Simulation summary

Crystal & Symmetry & System & expt. & Method & Remark & Result \\
\hline
VPtS2Se2 & P-3m1 & - & - & PBE & doubtful: it includes the strain energy of another functional's geometry & E_form -0.51 eV per atom \\
CrC2 & P6/mmm & on the lattice of CrB2 & - & PBEsol & - & mean NN distance 1.888 Å; mean C-site bond distance (CN = 3) 1.709 Å \\
ordered In0.6Al0.4As0.6P0.4 & R3m & - & - & PET-OMat-S (machine-learned potential) & - & lowest zone-center optical phonon frequency (negative if imaginary) 34.26 1/cm \\
PbCdTe2 & R3m & - & - & GLLB-SC & - & m_h* (harmonic average over directions) 0.565 m₀ \\
Bi2WO6 & Aea2 & - & Bi2WO6 (Pca21): formation enthalpy = -1441 kJ/mol (oxide-melt solution calorimetry) & r2SCAN & doubtful: it includes the strain energy of another functional's geometry & E_form -1.84 eV per atom \\
BaCrO2 & P4/mmm & -1% biaxial strain in the (001) plane & - & PBE & - & lattice parameter along the a axis 3.952 Å; c-axis length 3.958 Å; ρ 5.947 g/cm3; mean NN distance 2.181 Å; d_min(Ba–first shell) 2.796 Å; longest Ba bond length in the first coordination shell 2.796 Å \\
Fe2Ni & P-3m1 & -1% biaxial strain in the (0001) plane & - & PBE & - & mean atomic volume 11.3 Å3/atom \\
ordered LuGa0.5Al0.5O3 & C2/m & - & - & MACE-MPA-0 (machine-learned potential) & - & bulk elastic modulus 177 GPa \\
thortveitite-type Mg2As2O7 & C2/m & -2% uniaxial strain along [100] & - & PBE & - & longest As bond length in the first coordination shell 1.738 Å; mean strain normal to the load axis 0.597 % \\
HfGe2SiO8 & C2 & - & - & PBEsol & - & ρ 3.914 g/cm3; mean NN distance 1.711 Å; lattice parameter along the a axis 7.428 Å; unit-cell parameter b 7.380 Å; c-axis length 7.428 Å; conventional unit-cell parameter β 90.42 deg \\
MoTe2 & - & sheet, +1.5% uniaxial strain in its plane, at right angles to a shortest lattice vector & - & PW91 & - & E_vac − E_VBM 4.93 eV \\
Al6Te3Se2S & - & 2D sheet & - & PBE+D3(BJ) & doubtful & E_vac − E_VBM 4.61 eV \\
body-centered tetragonal Sn & I4/mmm & - & - & PET-OMat-S (machine-learned potential) & - & elastic modulus C11 52.20 GPa; elastic modulus C12 57.70 GPa; elastic modulus C13 34.93 GPa; elastic modulus C33 57.16 GPa; elastic modulus C44 6.18 GPa \\
PbCdSSe & R3m & - & - & PBEsol & - & calculated bandgap 0.50 eV \\
gray As & R-3m & - & density = 5.72 g/cm³ (grey metallic (rhombohedral)), a = 3.77, c = 10.56 Å (A7) & PBEsol & - & ρ 5.957 g/cm3; mean NN distance 2.538 Å; lattice parameter along the a axis 3.790 Å; c-axis length 10.07 Å; mean As-site bond distance (CN = 6) 2.776 Å \\
WSeTe & P-6m2 & +1.5% biaxial strain in the (0001) plane & - & LDA & doubtful & average high-frequency dielectric constant 15.18; long-wavelength refractive index n_∞ averaged over polarisation directions 3.896 \\